Calculated properties

crystal  space group  system  method  result  measured
CdZnPF  P-6m2  (11-20) surface, 6.1 Å film  PBEsol  VBM depth below vacuum 5.30 eV  -
rhombohedral GaBAsSb(11-20)  R3m, No. 160  7.6 Å thick film  LDA  average nearest-neighbour interatomic distance 2.170 Å; separation of the film's two opposite outermost atomic planes 6.542 Å; minimum interatomic distance 1.993 Å  -
zinc-blende SiGe  F-43m  (110) surface, 3.9 Å film, hydrogen-capped  rSCAN  electron affinity (EA) 2.77 eV  -
hexagonal AgMg3(0001)  P6_3/mmc, No. 194  4.9 Å thick film  SevenNet-l3i5 (machine-learned potential)  surface energy σ 0.53 J/m2  -
corundum-type Ti2O3(0001)  -  6.9 Å thick film  PBEsol  WF 3.13 eV  Ti2O3 (R-3c): work function = 3.9 eV (single crystal, (10-12) face, UHV cleaved)
monoclinic In2Ga4AsSb5  Pm, No. 6  neutral v(Sb) center (site 2 of 5), supercell of 24 atoms  PBE+D3(BJ)  near-Fermi-level density of states (DOS, window half-width ≈ 0.4 eV) 0.171 states/eV per atom  -
low cristobalite (SiO2)  -  (100) slab, 5.0 Å thick film  PBE+D3  electron affinity (EA) 2.18 eV  SiO2 (amorphous): electron affinity = 0.9 eV (298 K)
trigonal ordered Mg0.25Zn0.75S  P3m1, No. 156  neutral v(S) center (site 1 of 4), +1% biaxial strain in the (0001) plane, 32-atom supercell  PBEsol  computed largest energy gap near the Fermi level 1.620 eV; computed E_LUMO − E_HOMO 1.620 eV  Mg0.25Zn0.75S (alloy, P63mc): band gap = 3.95 eV (film, 300 K, optical transmission)